tetragonal InGaAl2P4 (No. 115); PBEsol; formation energy -0.43 eV/atom
Mg<sub>3</sub>HgSe<sub>4</sub> (P-43m); PBEsol+D3 (remark: doubtful: it includes the strain energy of another functional's geometry); formation energy -0.95 eV/atom
WZrMo<sub>2</sub>S<sub>8</sub> (P-6m2); vdW-DF2; formation energy -1.02 eV/atom
MgSbO<sub>3</sub> (R-3); LDA (remark: doubtful: it includes the strain energy of another functional's geometry); formation energy -2.20 eV/atom
Y<sub>3</sub>In<sub>3</sub>ZrTe<sub>8</sub> (R-3m); r2SCAN+SOC (remark: doubtful: it includes the strain energy of another functional's geometry); formation energy -1.13 eV/atom
Sn<sub>4</sub>Ge<sub>3</sub>Pb<sub>3</sub> (R3m); MS2 (remark: doubtful: it includes the strain energy of another functional's geometry); formation energy 0.17 eV/atom
Y<sub>2</sub>HfIn<sub>2</sub> (Immm); SevenNet-l3i5 (machine-learned potential) (remark: doubtful: it relaxed to a cell whose proportions differ from the given one's by over 8%); formation energy -0.27 eV/atom
CaAl<sub>2</sub>SiGeO<sub>8</sub> (P3); PBEsol; formation energy -2.75 eV/atom
Cu<sub>2</sub>CdGeSe<sub>2</sub>Te<sub>2</sub> (Fmm2); PET-MAD-S 1.6 (machine-learned potential); formation energy -0.31 eV/atom
AuAsTe (Cm); TM (remark: doubtful: it includes the strain energy of another functional's geometry); formation energy 0.05 eV/atom
Zr5ScC3 (Cm); HSE06; formation energy -0.74 eV/atom
Sn<sub>2</sub>HgO<sub>2</sub>Cl<sub>2</sub> (C2/m); rVV10; formation energy -1.13 eV/atom
Cs2Mg2Si2O7 (P-31m); LAK; formation energy -2.60 eV/atom
CaGaAlSe4 (Cmcm); TM; formation energy -1.05 eV/atom
W<sub>2</sub>GaC (R3m); RPA@r2SCAN; formation energy 0.07 eV/atom
NbNi2Si2 (I4/mmm); MACE-MPA-0 (machine-learned potential); formation energy -0.58 eV/atom
AgAlTe<sub>2</sub> (Pmn2<sub>1</sub>); PET-OMat-S (machine-learned potential); formation energy -0.30 eV/atom
CaLaSi<sub>2</sub> (Pmc2<sub>1</sub>); PBEsol; formation energy -0.67 eV/atom
RhCuAl<sub>4</sub> (R-3m); HSE06 (remark: doubtful: it includes the strain energy of another functional's geometry); formation energy -0.51 eV/atom
MgPt<sub>6</sub>Zn (Fm-3m); HSE06; formation energy -0.55 eV/atom
Rb2PbF2Cl2 (I4/mmm); r2SCAN+rVV10+SOC; formation energy -2.33 eV/atom
Y<sub>3</sub>CoAl<sub>3</sub>Sn<sub>2</sub> (P-62m); MS2; formation energy -0.67 eV/atom
Sr<sub>2</sub>Sc<sub>2</sub>Si<sub>2</sub>PN<sub>5</sub> (P1); r2SCAN; formation energy -1.39 eV/atom
Sc4NO3 (Pm-3m); TPSS; formation energy -2.82 eV/atom
Ni<sub>3</sub>In (I4/mmm); AM05; formation energy -0.02 eV/atom; vs measured: Ni3In (P63/mmc): formation enthalpy -46.93 kJ/mol (298.15 K, experimental value quoted from Schmid)
TiNbGa6 (P4/mmm); HSE06; formation energy -0.41 eV/atom
CsKRb<sub>2</sub>Mg<sub>4</sub>As<sub>4</sub> (I4mm); r2SCAN+D3(BJ)-ATM+SOC; formation energy -0.85 eV/atom
Mo<sub>3</sub>Rh (Immm); LDA; formation energy 0.09 eV/atom
TaNiGe (P6<sub>3</sub>mc); PBEsol; formation energy -0.41 eV/atom
AgAuSn (F-43m); GAM; formation energy 0.05 eV/atom
CsScTe<sub>2</sub> (Ama2); PBEsol; formation energy -1.11 eV/atom
In<sub>4</sub>AlAs<sub>4</sub>Sb (R3m); r2SCAN; formation energy -0.38 eV/atom